At the DFT (PBEsol) level, a (11-20) slab of niggliite (PtSn) (4.1 Å thick layer) shows a density of states within about 0.2 eV of the Fermi energy of 0.543 states/eV per atom.
According to r2SCAN meta-GGA, AlIn$_{2}$GaSe$_{4}$ (space group I222) has a ρ$_{calc}$ of 5.094 g/cm3, a nearest-neighbor distance averaged over all atoms of 2.661 Å, a lattice constant a of 6.501 Å, a lattice parameter b of 7.973 Å, a c lattice constant of 8.077 Å and a mean bond length at the In site for 4-fold coordination of 2.959 Å.
At the DFT-LDA level, Ba$_{2}$ScTaO$_{6}$ (space group P4/mmm) shows a lattice constant a of 4.048 Å, a c lattice constant of 8.198 Å, a ρ$_{calc}$ of 7.373 g/cm3, a nearest-neighbor distance averaged over all atoms of 2.144 Å and a mean bond length at the Ta site for 6-fold coordination of 1.993 Å.
At the MACE-MPA-0 (machine-learned potential) level, TiCoSi$_{4}$ (space group Amm2) shows an enthalpy of formation of -0.27 eV/atom.
At the PBE0@PBE level, a (100)-oriented BiSi$_{2}$NbO$_{8}$ surface (space group I-4m2) (3.4 Å thick layer) shows a computed E$_{gap}$ of 3.80 eV.
According to HSEsol, a (100)-oriented HgSO$_{4}$ surface (space group Pmn2$_{1}$) (9.8 Å thick layer) has a computed smallest direct gap of 3.536 eV.
At the HSE06 hybrid DFT level, Sb$_{2}$STe$_{2}$ (space group R3m) shows a computed smallest direct gap of 0.666 eV.
At the PBE+D3(BJ) level, GeSiP$_{2}$ (space group Cm) shows an enthalpy of formation of -0.07 eV/atom.
According to WC, N$_\text{Ge}$ in GeSi$_{7}$ (space group R3) (substituted fraction x = 1/4) has a density of states within about 0.4 eV of the Fermi energy of 0.192 states/eV per atom.
At the DFT (PBEsol) level, Sn$_\text{Ga}$ (site 2 of 2) in Ga$_{2}$NbSbO$_{8}$ (space group Cm) (substituted fraction x = 1/8) shows a computed max. energy gap near E$_{F}$ of 1.949 eV and a computed gap between the highest occupied and lowest unoccupied levels of 0.000 eV.
According to r2SCAN meta-GGA, Ta$_{3}$Nb$_{5}$ (space group Pmmm) has a mean atomic volume of 18.0 Å3/atom.
At the DFT (PBEsol) level, a (100)-oriented orthorhombic MgGeN$_{2}$ surface (space group Pna2$_{1}$) (8.2 Å thick layer) shows a γ$_{surf}$ of 1.75 J/m^2.
At the PBE+D3(BJ) level, a sheet of InGaSe2 (space group P3m1) (2 layers) shows a directionally averaged hole effective mass (harmonic mean) of 1.928 m_0.
According to DFT-LDA, La$_{2}$Si$_{3}$O$_{9}$ (space group P6$_{3}$/m) has an enthalpy of formation of -3.46 eV/atom.
At the rev-vdW-DF2 level, an atomically thin sheet of alpha-MoO$_{3}$ (1-layer slab) shows an energy of cleavage of 0.28 J/m^2.
According to DFT (PBE), an atomically thin sheet of InGaSSe has a conduction band minimum below the vacuum level of 4.54 eV.
According to DFT (PBE), Ge3Si3N8 (space group Cc) has an enthalpy of formation of -0.52 eV/atom.
At the HSE06 hybrid DFT level, the (10-10) surface of wurtzite ZnSe (space group P63mc) (10.5 Å film) shows an IP of 6.32 eV. In experiments on ZnSe (phase not stated), the ionisation energy is 6.82 eV (photothreshold).
According to revTPSS, Mg$_\text{Zn}$ (q = 0) in MgZnO$_{2}$ (space group R-3m) (28-atom supercell, referenced to the pure elements) (remark: doubtful: it includes the strain energy of another functional's geometry) has a defect formation energy of -2.96 eV.
At the HSE06@PBE level, an atomically thin sheet of 3R-MoS$_{2}$ (space group R3m) (3-layer stack) (remark: doubtful) shows an IP of 5.46 eV. When MoS2 (2H monolayer, P63/mmc) is measured, the ionisation energy is 6.02 eV (monolayer, UPS).
According to PET-OMAD-S (machine-learned potential), a (0001)-oriented alpha2-Ti$_{3}$Ga surface (16.1 Å thick layer) has a γ$_{surf}$ of 1.88 J/m^2.
According to DFT (PBE), Li$_{2}$TaNbO$_{6}$ (space group R3) has a speed of sound (shear waves, polycrystal) of 3.445 km/s and a Debye temperature (elastic) of 513.9 K.
At the MEAM (force field) level, the (0001) surface of hcp Pb (space group P63/mmc) (8.9 Å film) shows a γ$_{surf}$ of 0.36 J/m^2. In the lab, Pb (fcc, Fm-3m) shows a mean surface energy of 0.56 J/m².
At the SevenNet-0 (machine-learned potential) level, CdCoSn2O6 (space group R3) shows an incompressibility of 138 GPa.